First-principles data

compound; space group; system; theory; volume [Å3/atom]; experiment
GdV; P-3m1; -; DFT-r2SCAN; 25; -
LaYb2N3; P-3m1; -; DFT-r2SCAN; 15; -
CaBi2SiO6; Cmc21; -; r2SCAN+rVV10; 14; -
AgSc2O2(PO4); P-1; -; r2SCAN+rVV10; 13; -
Y2SnSe4; Pnma; -; r2SCAN+rVV10; 28; -
Ru4C; R-3m; no spin; DFT-r2SCAN; 12; -
CuWF8; P-1; -; r2SCAN+rVV10; 14; -
Ba2CuSe3; P4/nmm; -; DFT-r2SCAN; 29; -
MgS; P63/mmc; -; r2SCAN+rVV10; 21; MgS (Fm-3m): volume 17.61 Å³/atom (diffraction)
Ta8Mn7In5; P-4m2; -; DFT-r2SCAN; 17; -
Ta2VNi6Ga3; I4/mmm; -; DFT-r2SCAN; 13; -
SrCu3O3; Amm2; -; DFT-r2SCAN; 16; -